DFT results

cubic ZrPtGe [No. 216], under 12 GPa
functional: SCAN
volume: 17.9 A^3/atom
expt.: ZrPtGe (Pnma) at ambient pressure: volume = 16.91 Å³/atom (295 K, diffraction)

zinc-blende ZnS [F-43m], +0.8% biaxial strain in the (001) plane
functional: LDA
volume: 18.8 A^3/atom
expt.: unstrained ZnS (F-43m): volume = 19.78 Å³/atom (diffraction)

rock-salt ScS [Fm-3m]
functional: SevenNet-l3i5 (machine-learned potential)
volume: 17.8 A^3/atom
expt.: volume = 17.23 Å³/atom (diffraction)

rock-salt TiC [Fm-3m]
functional: PBE
volume: 10.2 A^3/atom
expt.: volume = 10.13 Å³/atom (diffraction)

hexagonal CuAl [No. 187]
functional: PBE
volume: 13.7 A^3/atom
expt.: CuAl (C2/m): volume = 14.03 Å³/atom (diffraction)

tetragonal CSi3 [No. 115]
functional: PBE
volume: 14.9 A^3/atom

InB3P4 [I-42m]
functional: PET-OMAD-S (machine-learned potential)
volume: 14.3 A^3/atom

rhombohedral copper aluminum oxide [No. 166]
functional: AM05
volume: 9.3 A^3/atom
expt.: volume = 10.04 Å³/atom (diffraction)

cubic LiMgPtSn [No. 216]
functional: PBEsol
volume: 16.5 A^3/atom
expt.: volume = 16.36 Å³/atom (diffraction)

zinc-blende AlAs [F-43m], at 2 GPa
functional: rVV10
volume: 23.2 A^3/atom
expt.: AlAs (F-43m) at ambient pressure: volume = 22.67 Å³/atom (diffraction)

B2 AuZn [Pm-3m], -0.5% uniaxial strain along [111]
functional: MACE-MPA-0 (machine-learned potential)
volume: 16.1 A^3/atom
expt.: unstrained AuZn (Pm-3m): volume = 15.48 Å³/atom (diffraction)

SrGaGeH [P3m1], +1% biaxial strain in the (0001) plane
functional: PET-OMAD-S+D3(BJ) (machine-learned potential)
volume: 17.8 A^3/atom

cubic AlB3N4 [No. 215]
functional: TPSS
volume: 7.1 A^3/atom

fcc rhenium
functional: PBEsol
volume: 14.6 A^3/atom
expt.: Re (P63/mmc): volume = 14.71 Å³/atom (diffraction)

tetragonal Na2HCl [No. 123]
functional: PET-OMAD-S (machine-learned potential)
volume: 19.4 A^3/atom

antifluorite magnesium silicide, -3% uniaxial strain parallel to [001]
functional: PW91
volume: 21.0 A^3/atom
expt.: unstrained Mg2Si (Fm-3m): volume = 21.22 Å³/atom (diffraction)

antifluorite Rb2S [Fm-3m]
functional: PBE
volume: 40.1 A^3/atom
expt.: volume = 37.31 Å³/atom (diffraction)

delta-AuSn
functional: PBEsol
volume: 22.5 A^3/atom
expt.: volume = 22.35 Å³/atom (diffraction)

rhombohedral NaNCO [No. 160]
functional: LAK
volume: 13.3 A^3/atom
expt.: volume = 13.93 Å³/atom (diffraction)

zinc-blende InP [F-43m], +2.4% uniaxial strain along [110]
functional: PET-MAD-S 1.6 (machine-learned potential)
volume: 26.0 A^3/atom
expt.: unstrained InP (F-43m): volume = 25.27 Å³/atom (diffraction)

shandite-type Ni3Sn2S2 [R-3m]
functional: PET-OMat-S (machine-learned potential)
volume: 16.6 A^3/atom
expt.: volume = 16.25 Å³/atom (diffraction)

Al3P2Sb [P3m1]
functional: PBEsol
volume: 23.2 A^3/atom

tetragonal ScGaN2 [No. 115]
functional: PET-MAD-S 1.6 (machine-learned potential)
volume: 12.8 A^3/atom

tetragonal ruthenium dioxide [No. 136]
functional: PBE
volume: 10.6 A^3/atom
expt.: volume = 10.46 Å³/atom (diffraction)